First-principles data

Task: estimate the DFT-PBEsol result for C54 Si2Ti (Fddd).
Answer: average volume per atom 14 Å3/atom
Measurements on it find a volume of 14.14 Å³/atom (diffraction).

Task: estimate the DFT (LDA) result for B1 SSc.
Answer: average volume per atom 17 Å3/atom
In experiments on SSc (Fm-3m), the volume is 17.23 Å³/atom (diffraction).

Task: estimate the MS2 result for YHg2 intermetallic (P6/mmm).
Answer: average volume per atom 23 Å3/atom
Experiment gives it a volume of 23.23 Å³/atom (diffraction).

Task: estimate the DFT-PBEsol result for ScInAlN3 (scandium indium aluminum nitride) (P3m1) (uniaxial strain ε = +3% along [0001]).
Answer: average volume per atom 11 Å3/atom

Task: estimate the PET-OMAD-S (machine-learned potential) result for K5Na3S4 (potassium sodium sulfide) (P-43m).
Answer: average volume per atom 29 Å3/atom

Q: What does r²SCAN+SOC give for TaLuS2 (P-6m2)?
A: The average volume per atom is 21 Å3/atom.

Task: estimate the EAM (force field) result for AgCuTi intermetallic (P3m1).
Answer: average volume per atom 16 Å3/atom

Task: estimate the DFT-r2SCAN result for rock-salt ScAs (Fm-3m).
Answer: average volume per atom 21 Å3/atom
As measured, it has a volume of 20.39 Å³/atom (diffraction).

Task: estimate the GFN1-xTB (tight binding) result for Si3C5 (P-43m).
Answer: average volume per atom 10 Å3/atom

Q: What does GFN1-xTB (tight binding) give for TiS2 (titanium sulfide) (I4_1/amd) (remark: doubtful: it relaxed to a cell whose proportions differ from the given one's by over 8%)?
A: The average volume per atom is 20 Å3/atom.
As measured, TiS2 (C2/m) has a volume of 39.12 Å³/atom (diffraction).

Task: estimate the DFT (LDA) result for PtS (P42/mmc) (+3% uniaxial strain along [001]).
Answer: average volume per atom 18 Å3/atom
In experiments on unstrained PtS (P42/mmc), the volume is 18.36 Å³/atom (diffraction).

Task: estimate the DFT-PBEsol result for Y3PbS4 (yttrium lead sulfide) (Pm-3m).
Answer: average volume per atom 22 Å3/atom

Q: What does revTPSS give for L12 ScAl3 (Pm-3m)?
A: The average volume per atom is 17 Å3/atom.

Q: What does DFT-PBEsol give for NaLiCo2O4 (R-3m) (2 + 2 superlattice)?
A: The average volume per atom is 9 Å3/atom.

Task: estimate the SevenNet-0 (machine-learned potential) result for hexagonal ILiO3.
Answer: average volume per atom 14 Å3/atom
When it is measured, the volume is 13.44 Å³/atom (diffraction).

Q: What does DFT (LDA) give for rock-salt ClLi (Fm-3m)?
A: The average volume per atom is 16 Å3/atom.
Measurements on it find a volume of 17.00 Å³/atom (diffraction).